brucite MgH2O2, +3.6% shear, axes [11-20] and [1-100] by PBE+D3(BJ) → shear modulus (Hill average) 42.38 GPa, Young's modulus (Hill average) 101.7 GPa, energy relative to the unstrained cell 1.893 meV/atom, shear stress 2.116 GPa, Poisson's ratio (Hill average) 0.200; vs experiment: unstrained MgH2O2 (P-3m1): shear modulus 33.4 GPa (Brillouin elastic constants)
LaAgSb2 (P4/nmm), at 4 GPa by PBEsol → elastic constant C44 48.10 GPa, Poisson's ratio (Hill average) 0.295, longitudinal speed of sound in a polycrystal 4.130 km/s, transverse speed of sound in a polycrystal 2.226 km/s, elastic Debye temperature 255.6 K; vs experiment: LaAgSb2 (layered tetragonal Sb-square-net structure, P4/nmm) at ambient pressure: Debye temperature 260 K (single crystal, calorimetric, relaxation calorimetry)
Au2AgSn (P-6m2, #187) by LDA → density of states within about 0.2 eV of the Fermi level 0.478 states/eV per atom, mean Fermi velocity 7.866 10⁵ m/s
ε-TiH2 (I4/mmm) by PBEsol (remark: without LO-TO splitting) → top optical phonon 1375 cm-1
Na4Br3Cl (Pm-3m) by rSCAN → volume 25.2 Å³/atom
alpha-CsCl (Pm-3m, #221), under 6 GPa by PBEsol → birefringence (extraordinary less ordinary index) 0.000
RuCuAl4 (I422, #97) by RPBE → density of states within about 0.2 eV of the Fermi level 0.493 states/eV per atom
LaYO3 (P3m1, #156) by PBE0 → theoretical band gap 6.34 eV
ordered Cd0.5Zn0.5S (P-4m2, #115) by PBEsol → theoretical band gap 1.37 eV
TiGeO4 (Cmmm, #65), lattice fixed to that of SnGeO4 by PBEsol → theoretical smallest direct gap 0.890 eV
antifluorite Li2S (Fm-3m, #225), under 6 GPa by PBEsol → lattice constant a 5.444 Å, density 1.892 g/cm³, mean distance to the nearest neighbour 2.357 Å, shortest distance from S to its first shell of neighbours 2.357 Å, longest distance from S to its first shell of neighbours 2.357 Å, change in volume -10.80 %; vs experiment: Li2S (Fm-3m) at ambient pressure: density 1.66 g/cm³ (given as specific gravity); Li2S (fluorite, Fm-3m) at ambient pressure: a = 5.71 Å (X-ray diffraction)
Ta (Im-3m), at 4.5 GPa by r²SCAN → phonon-limited resistivity at 300 K 13.1 μΩ cm; vs experiment: Ta (Im-3m) at ambient pressure: resistivity 12.45 μΩ cm (293 K)